DFT results

* MgZnO2 (P3m1): DFT (PBE) (remark: doubtful: it includes the strain energy of another functional's geometry) relative energy vs. the Cm polymorph -1.71 meV/atom
* ordered Ga$_{0.5}$Al$_{0.5}$N (Pmn2$_1$), (100) plane strained biaxially by +1.5%: DFT (PBEsol) hole eff. mass (directional harmonic avg.) 0.578 m0, strain energy per atom 5.921 meV/atom, average in-plane normal stress (+ tensile, − compressive) 5.848 GPa
* Sn$_2$CO$_6$ (C2): DFT-LDA (remark: without LO-TO splitting) highest optical phonon frequency at Γ 1060 cm^-1
* 3C-SiC (F-43m), -1.5% biaxial strain in the (110) plane: Vashishta (force field) volume 10.1 Å³ per atom [measured: unstrained SiC (F-43m): volume 10.35 Å³/atom (diffraction)]